{"formula": "IrPt3Si2", "sg": "Pmmm", "case": "(212)-oriented surface", "xc": "r2SCAN", "electron work function [eV]": 5.15}
{"formula": "K3Au", "sg": "Pnma", "xc": "r²SCAN+rVV10", "theoretical electronic band gap [eV]": 0.00}
{"formula": "NdAsS", "sg": "Pnma", "xc": "r²SCAN+rVV10", "heat of formation [eV/atom]": -1.84}
{"formula": "Gd2ScGaO6", "sg": "P21/c", "case": "(010)-oriented surface, against: GaN", "xc": "band alignment (HSE06, as a correction to r²SCAN)", "HSE06 conduction band offset relative to GaN [eV]": 2.20, "hole barrier height Φh from GaN (HSE06) [eV]": 0.99, "lower of the electron and hole barriers from GaN (HSE06, most stable facet) [eV]": 0.99}
{"formula": "CuOsO4", "sg": "Cmmm", "xc": "r2SCAN", "heat of formation [eV/atom]": -0.98}
{"formula": "La6IrGa2", "sg": "P-62m", "xc": "r2SCAN", "net spin moment [μB per atom]": 0.00}
{"formula": "double perovskite Ba2MgWO6", "xc": "r2SCAN", "heat of formation [eV/atom]": -3.01}
{"formula": "PbIn15O24", "sg": "P1", "case": "spin-paired calculation", "xc": "HSE06", "ρ [g/cm^3]": 7.27}
{"formula": "CuC2NH2Br", "sg": "P-1", "xc": "the RPA on parting layers (on PBEsol's orbitals, with r²SCAN+D4's spacing and relaxation)", "exfoliation energy in the random phase approximation [meV Å⁻²]": 14.9}
{"formula": "Sc2HfCO2", "sg": "P63/mmc", "xc": "r2SCAN", "net spin moment [μB per atom]": 0.00}
{"formula": "AlAs", "case": "(311)-oriented surface", "xc": "r²SCAN+rVV10", "remark": "may be polar", "surface energy σ [J m-2]": 1.26}
{"formula": "Mn8Fe6Si4Bi5", "sg": "Cmmm", "xc": "r2SCAN", "theoretical electronic band gap [eV]": 0.00}
{"formula": "Cs2KYH6", "sg": "R-3m", "case": "(01-12)-oriented surface", "xc": "r2SCAN", "VBM depth below vacuum [eV]": 4.26}
{"formula": "Sr2BiAlS5", "sg": "Pnma", "xc": "r²SCAN+rVV10", "mean atomic volume [A^3/atom]": 24.6}
{"formula": "Nb4Co3NiSn4", "sg": "P-43m", "xc": "r2SCAN", "net spin moment [μB per atom]": 0.00}
{"formula": "LiNO3", "sg": "R-3", "xc": "r²SCAN+rVV10", "heat of formation [eV/atom]": -0.99, "expt.": "LiNO3 (R-3c): formation enthalpy -482.9 kJ/mol (298.15 K, National Bureau of Standards evaluation of thermochemical measurements)"}
{"formula": "Cd7GaSi7BAs12P4", "sg": "P1", "xc": "B3LYP", "net spin moment [μB per atom]": 0.00}
{"formula": "Li2CaMgAl2N4", "sg": "Pc", "case": "(101)-oriented surface", "xc": "r2SCAN", "surface energy σ [J m-2]": 1.31}
{"formula": "AsPSe3", "sg": "P21/c", "xc": "r²SCAN+rVV10", "bulk modulus B [GPa]": 19}
{"formula": "LiAlSn2S4", "sg": "P21", "xc": "HSE06+D3", "net spin moment [μB per atom]": 0.00}
{"formula": "ZnS", "sg": "R3m", "xc": "r2SCAN", "heat of formation [eV/atom]": -0.98, "expt.": "ZnS (F-43m): formation enthalpy -205.98 kJ/mol (298 K, more stable of two crystalline forms)"}
{"formula": "Ca2PaN3", "sg": "Cmcm", "xc": "r2SCAN", "ρ [g/cm^3]": 5.80, "energy relative to competing phases [meV atom⁻¹]": 347, "cohesive energy [eV/atom]": 5.48}
{"formula": "CuMnO2", "sg": "C2/m", "xc": "r²SCAN+U", "bulk modulus B [GPa]": 129, "expt.": "bulk modulus 116 GPa (monoclinic distorted delafossite, powder, synchrotron XRD in diamond anvil cell)"}
{"formula": "Nb6Ni16Si7", "sg": "Fm-3m", "xc": "r2SCAN", "mean atomic volume [A^3/atom]": 12.0}
{"formula": "MgSc2HfTe6", "sg": "P-31c", "xc": "G0W0 with spin-orbit coupling", "theoretical electronic band gap [eV]": 0.90}
{"formula": "Zn2NiO4", "sg": "P4122", "xc": "r2SCAN", "ρ [g/cm^3]": 5.99, "energy relative to competing phases [meV atom⁻¹]": -3, "cohesive energy [eV/atom]": 4.03}
{"formula": "Ca3Pb6Sb6H", "sg": "Cm", "case": "no spin", "xc": "r2SCAN", "ρ [g/cm^3]": 6.83, "cohesive energy [eV/atom]": 2.95, "total DOS at the Fermi energy [per eV per atom]": 0.233}
{"formula": "PdAg2S", "sg": "Cmcm", "case": "(010) surface", "xc": "r2SCAN", "surface energy σ [J m-2]": 0.72}
{"formula": "OsBe4Ge", "sg": "F-43m", "xc": "r2SCAN", "mean atomic volume [A^3/atom]": 9.6}
{"formula": "Mo2SnB2", "sg": "I-4m2", "case": "(001)-oriented surface, slab: large", "xc": "RPBE", "RPBE ΔE_ads(*H) [eV]": 0.61}
{"formula": "Ta5Zn", "sg": "P4/mmm", "case": "(102) surface", "xc": "r2SCAN", "electron work function [eV]": 4.20}
{"formula": "LuRhAl", "sg": "Pnma", "xc": "r2SCAN", "heat of formation [eV/atom]": -0.98}